Simulation summary

r2SCAN run on V3IrC (space group Pm-3m) finished: compression modulus = 258 GPa
r²SCAN+rVV10 run on beta-PtI2 (space group P21/c), no spin finished: compression modulus = 18 GPa
PBE run on Ti₂Pd₄Ge₃ (space group Amm2) finished: compression modulus = 148 GPa
r2SCAN run on TiCu₄Be (space group P6₃mc) finished: compression modulus = 158 GPa
r²SCAN+rVV10 run on LiTaO₂F₂ (space group P4/nmm) finished: compression modulus = 83 GPa
r2SCAN run on CaMg2Bi2 (space group P-3m1) finished: compression modulus = 39 GPa; vs experimental value: bulk modulus 37 GPa (synchrotron XRD in a diamond anvil cell)
r2SCAN run on BaSe₃ (space group P4̄2₁m) finished: compression modulus = 33 GPa
r2SCAN run on NbVC₂ (space group R3̄m) finished: compression modulus = 286 GPa
r2SCAN run on YbAu (space group Pnma) finished: compression modulus = 68 GPa
r²SCAN+rVV10 run on Bi₂ScO₄Cl (space group P4/mmm) finished: compression modulus = 89 GPa
PBE run on TiFeH2 (space group Cmmm), no spin finished: compression modulus = 195 GPa
r²SCAN+rVV10 run on CdPtCl₆ (space group R3̄) finished: compression modulus = 42 GPa
r2SCAN run on Pd₅CdAs (space group P4/mmm) finished: compression modulus = 154 GPa
r²SCAN+rVV10 run on PdGeSe (space group F4̄3m) finished: compression modulus = 104 GPa
r²SCAN+rVV10 run on half-Heusler TiRhSb finished: compression modulus = 159 GPa
r²SCAN+rVV10 run on Rb₂HgTe (space group Fm3̄m) finished: compression modulus = 17 GPa
r2SCAN run on elpasolite Cs₂KCoF₆ finished: compression modulus = 43 GPa
r2SCAN run on VMoC₂ (space group P6₃/mmc) finished: compression modulus = 330 GPa
r2SCAN run on LaPdAuInSb (space group P4/nmm) finished: compression modulus = 91 GPa
r2SCAN run on KGdPt₅Cd₂ (space group R3̄m) finished: compression modulus = 126 GPa
r²SCAN+rVV10 run on CsNbMo₂S₆ (space group Amm2) finished: compression modulus = 34 GPa
r2SCAN run on Ce₃V₂N₇ (space group I4/mmm) finished: compression modulus = 216 GPa
r2SCAN run on Pd₆GeSi₂ (space group P6̄2m) finished: compression modulus = 180 GPa
r2SCAN run on AcAl₂Ge₂ (space group I4/mmm) finished: compression modulus = 66 GPa
PBE run on Y₂RuRhGa₂ (space group Pmn2₁) finished: compression modulus = 107 GPa
r²SCAN+rVV10 run on NaMg₂TlBi₂ (space group P4mm) finished: compression modulus = 29 GPa
r²SCAN+rVV10 run on TlHgF₂ (space group I4/mmm) finished: compression modulus = 31 GPa
r2SCAN run on Ti2MoN3 (space group P-62m) finished: compression modulus = 311 GPa
r²SCAN+rVV10 run on RbCoMn₃O₈ (space group Cm) finished: compression modulus = 169 GPa
r2SCAN run on arsenopyrite (FeAsS) finished: compression modulus = 152 GPa; vs experimental value: bulk modulus 123 GPa (powder, synchrotron X-ray diffraction in a diamond anvil cell to 28.2 GPa)
r2SCAN run on Zr₄Al₂C₅ (space group P3̄m1) finished: compression modulus = 198 GPa
r2SCAN run on Ta₃NiB₄H (space group Pmmm) finished: compression modulus = 292 GPa